Computed values

formula & symmetry & case & method & remark & result & experimental value \\
\hline
CdSn$_{3}$S$_{2}$Se$_{2}$ & R$\bar{3}$m, #166 & +0.5% (0001) biaxial strain & DFT-LDA & - & lattice constant a 4.067 Å; lattice constant c 39.07 Å; density 6.147 g/cm³; mean distance to the nearest neighbour 2.835 Å; shortest distance from Sn to its first shell of neighbours 2.851 Å; longest distance from Sn to its first shell of neighbours 2.929 Å & - \\
antiperovskite Co3SnC & Pm-3m & +1.2% biaxial strain in the (001) plane & r²SCAN & - & density of states within about 0.2 eV of the Fermi level 0.384 states/eV per atom; spin polarisation near the Fermi level -40.59 %; largest spin moment on one atom 1.048 μB & - \\
CsH$_{2}$PO$_{4}$ & P2$_{1}$/m, #11 & [001], [010] shear strain component = +1.12% & GGA-PBEsol & - & mean distance to the nearest neighbour 1.470 Å; shortest distance from P to its first shell of neighbours 1.517 Å; longest distance from P to its first shell of neighbours 1.575 Å & - \\
Rb$_{2}$PdTe$_{2}$ & Immm, #71 & - & GGA-PBE & - & volume 37.1 Å³/atom & - \\
WZrS$_{2}$Te$_{2}$ & P$\bar{6}$m2, #187 & with the lattice vectors of WMoS$_{2}$Te$_{2}$ & PBE+D3(BJ) & - & mean distance to the nearest neighbour 2.664 Å; mean distance from the Zr site to its 6 nearest neighbours 2.893 Å & - \\
MnAlBO$_{4}$ & Ccc2, #37 & - & PBE+U & - & net moment 0.00 μB/atom & - \\
ordered ZnSe$_{0.5}$Te$_{0.5}$ & P3m1, #156 & - & PET-MAD-S 1.6 (machine-learned potential) & - & elastic constant C44 21.85 GPa & - \\
PbSn$_{3}$O$_{4}$ & - & free-standing 2D crystal, uniaxially strained by -1.2% along a shortest lattice vector & DFT-LDA & doubtful & electron affinity 2.44 eV & - \\
GeSiS2Se2 & C2 & +0.5% uniaxial strain along [001] & DFT-LDA & - & lattice constant a 7.814 Å; lattice constant b 9.111 Å; lattice constant c 5.459 Å; density 3.835 g/cm³; mean distance to the nearest neighbour 2.197 Å; shortest distance from Ge to its first shell of neighbours 2.240 Å & - \\
ordered Hf$_{0.25}$Zr$_{0.25}$Ti$_{0.5}$S$_{2}$ & Pm, #6 & - & GFN1-xTB (tight binding) & doubtful: it relaxed to a cell whose proportions differ from the given one's by over 8% & mean electron mass 3.91 m_e & - \\
TiVGe$_{4}$ & F222, #22 & -2.4% (001) biaxial strain & DFT-LDA & doubtful & energy relative to the unstrained cell 13.52 meV/atom & - \\
rocksalt HfN & Fm$\bar{3}$m, #225 & - & PET-MAD-S 1.6 (machine-learned potential) & without LO-TO splitting & top optical phonon 493 cm-1 & - \\
Ge2SiN4 & R3m & +0.75% biaxial strain in the (0001) plane & GGA-PBE & - & volume 9.8 Å³/atom & - \\
bcc Ta & - & - & GGA-PBE & - & lattice constant a 3.319 Å; density 16.44 g/cm³; mean distance to the nearest neighbour 2.874 Å; shortest distance from Ta to another atom 2.874 Å & a = 3.31 Å (bcc), density 16.6 g/cm³ (cubic) \\
27R-SiC & R3m & -1% uniaxial strain along [1-100] & GFN1-xTB (tight binding) & - & mean electron mass 0.57 m_e & unstrained SiC (α, P63mc): electron mass 0.6 m_e (averaged effective mass) \\
HfTi2N3 & C2/c & - & RPBE & - & density of states within about 0.4 eV of the Fermi level 0.435 states/eV per atom; energy relative to the Immm order 1.562 meV/atom & - \\
Fe$_{3}$P & I$\bar{4}$, #82 & uniaxial strain ∥ [001]: +1% & GGA-PBEsol & - & lattice constant a 8.867 Å; lattice constant c 4.357 Å; density 7.697 g/cm³; mean distance to the nearest neighbour 2.235 Å; shortest distance from Fe to its first shell of neighbours 2.212 Å; longest distance from Fe to its first shell of neighbours 2.905 Å & unstrained Fe3P (D0_e, I-4): a = 9.11, c = 4.458 Å; unstrained Fe3P (Fe3P type, I-4): density 7.11 g/cm³ \\
MoReS$_{2}$Te$_{2}$ & P$\bar{6}$m2, #187 & external pressure of 6 GPa & PBE+D3(BJ) & - & lattice constant a 3.304 Å; lattice constant c 12.06 Å; density 8.758 g/cm³; mean distance to the nearest neighbour 2.531 Å; shortest distance from S to its first shell of neighbours 2.387 Å; longest distance from S to its first shell of neighbours 2.387 Å & - \\
Li$_{2}$O & Fm$\bar{3}$m, #225 & - & PBE+D3(BJ) & without LO-TO splitting & top optical phonon 559 cm-1 & highest zone-centre phonon 520 cm⁻¹ (antifluorite, powder, Raman spectroscopy) \\
zincblende AlP & F$\bar{4}$3m, #216 & -1.2% (110) biaxial strain & SevenNet-l3i5+D3(BJ) (machine-learned potential) & without LO-TO splitting & top optical phonon 418 cm-1 & unstrained AlP (F-43m): zone-centre TO phonon 54.6 meV (300 K) \\
ordered W$_{0.5}$Mo$_{0.5}$S$_{1.5}$Se$_{0.5}$ & P3m1, #156 & - & MACE-MPA-0+D3(BJ) (machine-learned potential) & - & volume 18.4 Å³/atom & - \\
TiNb$_{3}$O$_{8}$ & Immm, #71 & - & r²SCAN & - & density 5.493 g/cm³; mean distance to the nearest neighbour 1.978 Å; lattice constant a 5.941 Å; lattice constant b 6.728 Å; lattice constant c 6.876 Å; mean distance from the Ti site to its 6 nearest neighbours 1.970 Å & - \\
ScBN$_{2}$ & R3m, #160 & - & PET-OMAD-S (machine-learned potential) & - & volume 9.8 Å³/atom & - \\
WO & Pm-3m & - & GGA-PBEsol & - & Poisson's ratio (Hill average) 0.338; longitudinal speed of sound in a polycrystal 5.820 km/s; transverse speed of sound in a polycrystal 2.878 km/s; elastic Debye temperature 426.3 K & - \\